DFT results

According to optB86b-vdW, an ultrathin sheet of Bi₂OS₂ [No. 129] (2 monolayers) (remark: doubtful: the k-points may have missed a band edge, or a crossing of bands) has a calculated lowest direct band-gap energy E_dir of 0.698 eV. Experiment gives Bi2OS2 (P4/nmm) an optical gap of 0.99 eV (from a Tauc plot that assumes a direct transition, at an unstated temperature, by diffuse reflectance, on a powder). At the GGA-PBEsol level, AsNa₆PSe₈ [No. 81] shows an average volume per atom of 24.0 A^3/atom.